At the r2SCAN meta-GGA level, Ti2InN in P63/mmc shows an a-axis lattice constant of 3.070 Å, a cell length c of 14.02 Å, a crystallographic density Dx of 6.516 g/cm3 and a nearest-neighbor distance averaged over all atoms of 2.315 Å. Experiment gives it a = 3.07, c = 13.97 Å (hexagonal) and a density of 6.54 g/cm³ (hexagonal, X-ray density). At the DFT (PBEsol) level, α-TiAu shows a volume of 16.4 Å3/atom. As measured, TiAu (Pm-3m) has a volume of 17.23 Å³/atom (diffraction). According to HSE06 hybrid DFT, Cd3Cu in Pmm2 has an enthalpy of formation of 0.02 eV per atom. At the HSE06 hybrid DFT level, AuGeBi in P3m1 shows a Debye temperature (elastic) of 124.0 K. At the vdW-DF-cx level, W2IrPt in P4/mmm shows a volume of 15.0 Å3/atom. According to r2SCAN meta-GGA, CaMg3Se4 in Cm has a volume of 28.4 Å3/atom. At the PET-MAD-S 1.6 (machine-learned potential) level, Rb₄KAgTe₂H₂ in I4/mmm shows a compression modulus of 19 GPa. At the DFT-LDA level, Cd₄SSe₂Te in Cmmm shows a calculated Eg of 0.00 eV. According to PET-OMat-S (machine-learned potential), Ca₂BiBr in R3̄m (+2% axial strain along [0001] at fixed cross-section) (remark: without LO-TO splitting) has a highest phonon wavenumber at q = 0 (without LO–TO splitting) of 175 cm^-1. According to HSE06 hybrid DFT, ZrV₂CuN in P4/mmm (remark: without LO-TO splitting) has a highest phonon wavenumber at q = 0 (without LO–TO splitting) of 761 cm^-1. At the r2SCAN meta-GGA level, Li₂BaO₂ in P3̄m1 shows a calculated Eg of 3.60 eV. At the B3PW91 level, Ba2LaRuO6 in P-1 (at 16 GPa) (remark: not the ground state) shows a calculated Eg of 2.25 eV.